Computed values

Crystal, Symmetry, System, Functional, Remark, Result, observed
Ga4Al4TeSe7, "P3m1, no. 156", +2% uniaxial strain along [11-20], rVV10, -, calculated minimum direct band gap 0.537 eV, -
chalcopyrite ZnSiP2, -, -, GGA-PBEsol, -, average volume per atom 18.7 Å³/atom, -
Au2In2BiSb, "P-4m2, no. 115", +2% biaxial strain in the (001) plane, SCAN+rVV10, -, electronic DOS in a window of about ±0.2 eV centered on the Fermi energy 0.315 states/eV per atom; strain energy 6.306 meV atom⁻¹; mean in-plane stress σ∥ (positive = tensile) 1.930 GPa, -
LaCuZn2, "R3m, no. 160", -, GGA-PBEsol, -, formation energy -0.23 eV/atom, -
NbIrCo2, "P4/mmm, no. 123", -, HSEsol, without LO-TO splitting, top zone-centre optical mode 270 1/cm, -
Co4CuAgAl2, Cmmm, +4.5% biaxial strain in the (001) plane, mBEEF, -, magnetic moment per atom 0.77 μB per atom, -
MgZrIrIn, "F-43m, no. 216", -, GGA-PBEsol, -, C44 97.48 GPa; Voigt-Reuss-Hill Poisson ratio ν_VRH 0.335, -
FeSi, Pm-3m, +3% biaxial strain in the (001) plane, GGA-PBEsol, without LO-TO splitting, top zone-centre optical mode 290 1/cm, "unstrained FeSi (cubic B20, P213): highest zone-centre phonon = 454 cm⁻¹ (single crystal, 4 K, far-infrared reflectivity)"
Ag2In, "Cmcm, no. 63", -, PBEsol+SOC, -, electronic DOS in a window of about ±0.2 eV centered on the Fermi energy 0.277 states/eV per atom, -
ordered AlP0.5As0.5, "P3m1, no. 156", -, HSE06, -, calculated minimum direct band gap 2.654 eV, -
1T-MnSe2, -, +1.5% biaxial strain in the (0001) plane, rVV10, without LO-TO splitting, top zone-centre optical mode 263 1/cm, -
RhAl, "P4/mmm, no. 123", -, r²SCAN, -, calculated bandgap 0.00 eV, -
CdHOBr, "P63mc, no. 186", +4.5% biaxial strain in the (0001) plane, r²SCAN, -, εs 10.5, -
wurtzite CdSe, "P63mc, no. 186", "+1.5% uniaxial strain along [11-20], other dimensions held", HSE06, -, calculated bandgap 1.52 eV, "unstrained CdSe (hexagonal, P63mc): band gap = 1.74 eV"
CaIr2SiGe, "I4mm, no. 107", -, HISS, -, calculated bandgap 0.00 eV, -
Hg3CdS2Se2, "Cmm2, no. 35", on the lattice of Hg3ZnS2Se2, GGA-PBEsol, -, calculated bandgap 0.00 eV, -
GaAl2BN4, I-4, -2% biaxial strain in the (001) plane, GGA-PBEsol, -, unit cell dimension a 4.149 Å; c lattice constant 8.544 Å; mass density 4.302 g/cc; mean nearest-neighbour distance 1.715 Å; shortest B–neighbor distance in the first coordination shell 1.607 Å; distance from boron to the furthest atom in its first coordination sphere 1.607 Å, -
CsZnI3, "Cmc21, no. 36", -, GGA-PBEsol, -, harmonic mean of the directional hole effective masses 0.722 m₀; G_Hill 3.56 GPa; Young's modulus E in the Hill approximation 9.20 GPa; Voigt-Reuss-Hill Poisson ratio ν_VRH 0.291; longitudinal sound velocity vl (polycrystalline) 1.628 km/s, -
Hf2ZrN, "Immm, no. 71", -, r²SCAN, -, mass density 10.86 g/cc; mean nearest-neighbour distance 2.237 Å; unit cell dimension a 3.240 Å; unit cell dimension b 4.609 Å; c lattice constant 9.467 Å; mean distance between the zirconium site and the 2 closest atoms 2.304 Å, -
ZrAgSn, I4mm, -, GGA-PBEsol, without LO-TO splitting, top zone-centre optical mode 168 1/cm, -
LiTaTe2, P63/mmc, -, MS-B86bl, -, formation energy -0.56 eV/atom, -
MgInAlTe4, "I-4, no. 82", +1% uniaxial strain along [100], GGA-PBEsol, -, "frequency of the lowest Γ-point optical mode (negative values denote imaginary frequencies) 51.41 1/cm; relative permittivity εr (electronic contribution, averaged over directions) 8.514; direction-averaged n(0) 2.918", -
Cd3ZnS3Te, Pm, +0.5% biaxial strain in the (010) plane, MACE-MPA-0+D3(BJ) (machine-learned potential), -, average volume per atom 26.0 Å³/atom, -
V5Pd, Cmmm, -1.5% uniaxial strain along [001], SevenNet-l3i5 (machine-learned potential), -, strain energy 1.132 meV atom⁻¹; uniaxial normal stress (compression negative) -1.782 GPa, -